Computed values

With r2SCAN, we obtain for Zr4GaN3 in Pm-3m (remark: without LO-TO splitting) a highest phonon wavenumber at q = 0 (without LO–TO splitting) of 413 1/cm.
Calculations on TiTaWAl in F-43m with PBEsol yield a polycrystalline Poisson's ratio ν (Hill average) of 0.355, an isotropic aggregate V_P of 4.909 km s⁻¹, an isotropic aggregate V_S of 2.330 km s⁻¹ and a θ_D^el of 309.1 K.
Calculations on KAgF2 in P63/mmc ((11-20)-plane biaxial strain: +3%, cell clamped out of plane) with DD-PBE0 yield a calculated E_g (direct) of 6.463 eV.
With PBEsol+DMFT, we obtain for MnS2 in R-3m a calculated band-gap energy of 0.00 eV. As measured, MnS2 (Pa-3) has a band gap of 2.0 eV (approximate value quoted from Zhou et al.).
Calculations on Pd3Ag in I4/mmm with WC yield a density of states within about 0.2 eV of the Fermi energy of 1.400 states/eV per atom and an avg. Fermi velocity v_F of 2.369 10⁵ m/s.
With PET-OMat-S (machine-learned potential), we obtain for LaTi2InC in P4/mmm a mean atomic volume of 19.9 Å³/atom.
With rVV10, we obtain for Sn2S3Te in P-3m1 a mean atomic volume of 26.2 Å³/atom.
With vdW-DF-cx, we obtain for Au4Al3 in I4/mmm (remark: doubtful: it includes the strain energy of another functional's geometry) a formation energy from the elements of -0.37 eV per atom.